DFT results

Task: estimate the PET-MAD-S 1.6 (machine-learned potential) result for the lanthanum ruthenium silicide LaRuSi₃ [I4mm, No. 107].
Answer: volume 18 Å³/atom

Q: What does DD-RSH-CAM give for monoclinic aluminum orthoniobate?
A: The calculated band gap is 6.7 eV.

In the lab, unstrained GaSe (R3m) shows a band gap of 2.0 eV.
Q: What does HSE06+D3 give for gamma-gallium monoselenide [R3m, No. 160] (under uniaxial strain of +2.4% in the [11̄00] direction, other dimensions fixed) (remark: doubtful: two programs disagree under rev-vdW-DF2)?
A: The calculated band gap is 1.6 eV.

Task: estimate the WC result for C₂NTi₃ [I4/mmm, No. 139].
Answer: density of states within about 0.2 eV of the Fermi level 0.271 states/eV per atom

Q: What does DFT-PBEsol give for AsBi₂Sc₄Te [Cmmm, No. 65]?
A: The volume is 24 Å³/atom.

Task: estimate the DFT (r2SCAN) result for alpha-TeO2 [P41212] (+2.4% uniaxial strain along [100]).
Answer: energy relative to the unstrained cell 0.351 meV/atom and uniaxial stress, positive in tension 0.382 GPa

Task: estimate the hybrid DFT (HSE06) result for SbScSnTe₄ [R3m, No. 160] (+2% [0001] uniaxial strain).
Answer: calculated band gap 0.7 eV

Q: What does PET-OMAD-S (machine-learned potential) give for the titanium hydride Ti₂H [C2/m, No. 12]?
A: The volume is 11 Å³/atom.

As measured, unstrained NbS2 (phase not stated) has a band gap of 0 eV (a metal, no gap).
Q: What does HSE06+D3(BJ) give for NbS2 [R-3m] (-1.5% biaxial strain in the (0001) plane)?
A: The calculated band gap is 0.0 eV.

Task: estimate the SOGGA result for Al4PAs2Sb [R3m].
Answer: bulk modulus 70 GPa

Task: estimate the PET-OMAD-S (machine-learned potential) result for SrZnAsH [P3m1].
Answer: highest zone-centre vibration of the computed cell 1182 cm⁻¹

Task: estimate the optB88-vdW result for Cd₃MgSeTe₃ [Pm, No. 6].
Answer: volume 34 Å³/atom

Q: What does GFN1-xTB (tight binding) give for 3R-MoSSe [R3m] (at 2 GPa) (remark: doubtful: it relaxed to a cell whose proportions differ from the given one's by over 8%)?
A: The volume is 18 Å³/atom.

Task: estimate the LAK result for the magnesium lutetium nitride MgLu₂N [P6₃/mmc, No. 194] (remark: doubtful: it includes the strain energy of another functional's geometry).
Answer: energy of formation -0.9 eV/atom

Task: estimate the DFT (LDA) result for BaSe₃Si [C2/m, No. 12].
Answer: hole mass (harmonic mean over directions) 1.062 m_e

Q: What does MACE-MPA-0 (machine-learned potential) give for V₄Ni intermetallic [C2/m, No. 12]?
A: The bulk modulus is 185 GPa.

Q: What does hybrid DFT (HSE06) give for Ge₅N₈Sn [F4̄3m, No. 216] (under biaxial strain of +1.6% in the (001) plane, other dimensions fixed)?
A: The calculated smallest direct gap is 2.694 eV.

Task: estimate the HISS result for CGe₃ [R3m, No. 160] (-1.5% [112̄0] uniaxial strain).
Answer: calculated band gap 0.0 eV

Task: estimate the DFT-PBEsol result for NaScIn2Cl6 [R3].
Answer: static permittivity 18

Task: estimate the DFT (r2SCAN) result for As₂Cd₂PSbSn₂ [C2, No. 5].
Answer: mean distance from As to its 4 nearest neighbours 2.656 Å and mean distance from P to its 4 nearest neighbours 2.555 Å

Task: estimate the DFT-PBEsol result for Pb₂Se₃Sn₂Te [Cm, No. 8].
Answer: elastic Debye temperature 212.5 K

Q: What does HSE12s give for NiCu₂Sn₂ intermetallic [P6̄m2, No. 187]?
A: The volume is 16 Å³/atom.

Task: estimate the WC result for Li₃Cu intermetallic [Fm3̄m, No. 225] (remark: without LO-TO splitting).
Answer: top optical phonon 381 cm-1

Task: estimate the DFT-PBEsol result for CoAl3 [P63/mmc].
Answer: volume 14 Å³/atom

Task: estimate the PET-OMat-S (machine-learned potential) result for AgAuGa₄In₂La₂ [C2, No. 5] (biaxial ε∥ = -1.6%, (001) plane).
Answer: energy relative to the unstrained cell 4.613 meV/atom and mean in-plane stress, positive in tension -2.038 GPa

Task: estimate the DFT (r2SCAN) result for Al₃Ga₃P₂Sb₄ [P3m1, No. 156] (remark: without LO-TO splitting).
Answer: top optical phonon 421 cm-1

Q: What does AM05 give for V₂Rh₃ intermetallic [Immm, No. 71]?
A: The density of states within about 0.2 eV of the Fermi level is 1.069 states/eV per atom.

Task: estimate the HSEsol result for MgCd2Zn2S5 [Imm2] (+1% biaxial strain in the (001) plane).
Answer: calculated band gap 2.7 eV

Q: What does hybrid DFT (HSE06) give for GeSc₂SeTe₃ [R3m, No. 160] (remark: doubtful)?
A: The calculated smallest direct gap is 0.972 eV.

Task: estimate the DFT (r2SCAN) result for AsLa₆P₃Se₂ [C2, No. 5] (biaxial ε∥ = +1.6%, (100) plane).
Answer: lowest optical phonon at the zone centre (negative if imaginary) 90.18 cm⁻¹

Task: estimate the MACE-MPA-0+D3(BJ) (machine-learned potential) result for solid hydrogen peroxide (HO) [P41212] (at 8 GPa).
Answer: lowest optical phonon at the zone centre (negative if imaginary) 118.5 cm⁻¹

Task: estimate the DFT (r2SCAN) result for AlPt [P4/mmm] (remark: without LO-TO splitting).
Answer: top optical phonon 225 cm-1